Compound, Symmetry, System, experiment, Functional, Remark, Result
NbWMo, Fmm2, -, -, GGA-PBE, -, a 3.206 angstrom; cell length b 4.555 angstrom; c-axis lattice parameter 13.61 angstrom; calculated density 12.45 g/cc; average nearest-neighbor distance 2.740 angstrom; min. internuclear distance 2.718 angstrom
MoTe4Br, P-1, "sheet, 1 layer", -, GLLB-SC, -, computed E_gap 1.68 eV
TaWSe4, -, "antimony incorporated on the tantalum sublattice (Sb_Ta) in a sheet, 25% Sb-doped", -, GGA-PBE, "doubtful: the average over energy may be far from the value at the Fermi level itself, and can even change the other way", D(E) averaged from about 0.4 eV below to about 0.4 eV above EF 0.296 states/eV per atom
ZrTa2C3, P-3m1, "Hf substituting for Zr, 1 in 4", -, MACE-MPA-0 (machine-learned potential), -, ΔE_sub -0.28 eV
GaSe, -, "neutral selenium-on-gallium antisite (Se_Ga) in a sheet, 36 atoms/cell", -, GGA-PBEsol, -, computed maximum bandgap in the neighbourhood of the Fermi energy 0.725 eV; computed energy separation between the highest filled and lowest empty states 0.000 eV
Zr5AlSn3, "P6_3/mcm, no. 193", -, "a = 8.618, c = 5.866 Å (polycrystal, X-ray powder diffraction)", r²SCAN, -, a 8.709 angstrom; c-axis lattice parameter 5.902 angstrom; calculated density 7.190 g/cc; average nearest-neighbor distance 2.880 angstrom; average nearest-neighbor distance around Al (CN = 8) 2.813 angstrom
SnPtSe4, "P2/m, no. 10", "indium incorporated on the tin sublattice (In_Sn), 1-in-4 replacement", -, rev-vdW-DF2, -, ΔE_sub 0.07 eV
r-BN, "R3m, no. 160", "2D sheet, N = 3 layers", -, MS2, doubtful, IP 5.71 eV
MnCoPtNi, "Pmm2, no. 25", -, -, GGA-PBEsol, -, enthalpy of formation -0.06 eV/atom
HfSnSe4, P2/m, -, -, PBE+D3(BJ), -, enthalpy of formation -0.80 eV/atom
BaSrHf2O6, Cmmm, "neutral Li interstitial, 30-atom cell", -, GGA-PBE, -, largest displacement magnitude among host-lattice atoms 0.387 angstrom
fluorite-type CoSi2, "Fm-3m, no. 225", "(111) surface, 9.2 Å thick film", -, DFT-LDA, -, D(E) averaged from about 0.2 eV below to about 0.2 eV above EF 0.672 states/eV per atom